As measured, ZrW2O8 (P213) has a band gap of 4.0 eV (powder). G₀W₀@r2SCAN predicts that ZrW2O8 (space group C2/c) has a G0W0 onset of fast impact ionisation for electrons of 8.97 eV, a computed G₀W₀ bandgap E_g entering the impact ionisation rates of 5.48 eV, a G0W0 onset of fast hole-initiated impact ionisation of 17.1 eV and a one-shot GW lifetime of electrons 15 eV above the bottom of the conduction band of 1.25 fs. r2SCAN+rVV10 predicts that MgHo4S7 (space group Cm) has a calculated density of 5.86 g/cm3 and an energy above the convex hull of competing phases of 19 meV per atom. DFT-HSE06 gives AuLi3O3 (space group P4_2/mnm) a computed smallest direct gap of 3.83 eV. DFT-r2SCAN gives Cu5FeSc6 (space group Immm) a cell volume per atom of 16.8 A^3/atom. r2SCAN with the gap of HSE06, with independent particles predicts that ZnCd2MgTe4 (space group I-4) has an imaginary part of the film's refractive index at 633 nm of 0.00 and a thin-film refractive index (n) at λ = 633 nm of 2.84. DFT-r2SCAN predicts that Mn5FeCo4 (space group P4/mmm) has a calculated density of 7.92 g/cm3, an energy above the convex hull of competing phases of 166 meV per atom, an E_coh per atom of 4.03 eV per atom and a N(E_F) of 0.65 per eV per atom. AMSET without the carriers' screening of phonons (r2SCAN's bands fitted to HSE06's, with spin-orbit coupling) predicts that TiGeO3 (space group R-3) has a relative contribution of polar optical phonons to hole scattering in the pure crystal at 900 K of 98 %, a ratio of the maximum p-type power factor along the best axis to the worst-axis power factor at the same carrier concentration (AMSET, 900 K) of 1.8, a doping-optimised p-type AMSET power factor along the most favourable axis at 900 K of 3.5 μW/(cm K²), an AMSET electrical conductivity at 900 K for a hole concentration of 10¹⁹ cm⁻³ of 13 S/cm and an AMSET-calculated mobility at 900 K for a hole concentration of 10¹⁹ cm⁻³ of 8 cm2/V·s. DFT-r2SCAN predicts that CdRb2O2 (space group Pbcn) has a r2SCAN electron-phonon coupling constant λ at a doping of 0.05 electrons per atom of 0.191, an ω_log (r2SCAN, electron doping of 0.05 e/atom) of 22.2 meV, a superconducting T_c from an anisotropic r2SCAN calculation with 0.05 extra electrons/atom of 0.0 K and a T_c at 0.05 e/atom electron doping (r2SCAN) of 0.0 K. In experiments on Sr2AlNbO6 (Fm-3m), the static permittivity is 19 (ceramic, at 8.3 GHz, sintered in oxygen). r2SCANh gives Sr2AlNbO6 (space group Fm-3m) a static dielectric constant κ of 25.0. the Boltzmann equation for a metal (on r2SCAN's electron-phonon coupling, with PBEsol's spin-orbit correction) gives CaIrSn2 (space group Cmcm) a r2SCAN electron mean free path at room temperature, including any spin-orbit correction of 8.4 nm, a phonon-limited electrical resistivity at room temperature of 27.24 uOhm cm, a r2SCAN resistivity of a square wire of width 8 nm at room temperature, including any spin-orbit correction of 32.6 uOhm cm, an electron transport relaxation time τ_tr at room temperature (Drude model, r2SCAN, incl. any SOC correction) of 13.0 fs, a ρ_max/ρ_min over directions (r2SCAN, SOC-corrected where applicable) of 2.29 and a lowest principal value of ρ_e-ph at room temperature from r2SCAN with any correction for spin-orbit interaction of 18.50 uOhm cm. r2SCAN+U with the gap of HSE06, with independent particles predicts that cubic hafnium vanadate (space group Pa-3) has an imaginary part of the film's refractive index at 365 nm of 0.00 and a thin-film refractive index (n) at λ = 365 nm of 2.18. r2SCAN+rVV10 predicts that Nb2Mg4O9 (space group P-3c1) has a rigidity modulus of 82 GPa and a Young modulus of 210 GPa. DFT-HSE06 predicts that SnGa2MgN4 (space group Pmn2_1) (temperature: 300, grain: 20) has a component of the lattice thermal conductivity tensor along c at room temperature (DFT-HSE06, BTE) of 67.06 W m-1 K-1. DFT-HSE06 gives Sr2ScSbO6 (space group P21/c) a computed smallest direct gap of 5.71 eV. G₀W₀@r2SCAN gives caesium tellurite (Cs2TeO3) (space group P321) a computed difference between the direct and fundamental G0W0 band gaps without excitonic effects of 0.21 eV. r2SCAN+U predicts that Cu2Mg(PO4)2 (space group P1) has a maximum zone-center phonon frequency without the nonanalytic correction of 1131 cm-1, a ratio of strongest-line to total infrared intensity (I_max/I_tot) of 16 %, an I_IR of the most intense line of 1408 km/mol per formula unit, a total IR intensity per unit volume of 60.76 km/mol per Å³ and a position of the strongest IR band of 987 cm-1. r2SCAN+rVV10 predicts that the (001) surface of Rb2Hg3Sn2S8 (space group P21/c) has a valence band maximum below the vacuum level of 5.56 eV. optB88-vdW gives Sn4TeS3 (space group Pm) a magnetization M of 0.00 μ_B/atom. DFT-r2SCAN gives Ti8N2H (space group C2/m) a Fermi-surface variation of the superconducting energy gap Δ calculated with r2SCAN of 65 %, a clean-limit coherence length (r2SCAN) of 159 nm, a defect-free London length λ_L with the r2SCAN functional of 96 nm, a λ⟨ω²⟩ (r2SCAN) of 382 meV², an α²F-weighted log-average phonon energy from r2SCAN of 20.1 meV and a clean-limit depairing current density of 6.9 MA/cm². DD-RSH-CAM with spin-orbit coupling gives alpha-zirconium sulphate a computed E_gap of 7.60 eV. r2SCAN+rVV10 predicts that Bi4Se5S (space group C2/m) has a magnetization M of 0.00 μ_B/atom. Experimentally, LiNb0.25Ta0.75O3 (alloy, R3c) has a band gap of 4.18 eV (diffuse reflectance). DFT-HSE06 gives NbTa3Li4O12 (space group R3) a computed E_gap of 5.27 eV. DFT-r2SCAN predicts that TmPm3 (space group P6_3/mmc) has a rigidity modulus of 22 GPa and a Young modulus of 54 GPa. DFT-r2SCAN gives NiAl2 (space group I4/mmm) a lowest principal value of ρ_e-ph at room temperature from r2SCAN with any correction for spin-orbit interaction of 6.56 uOhm cm.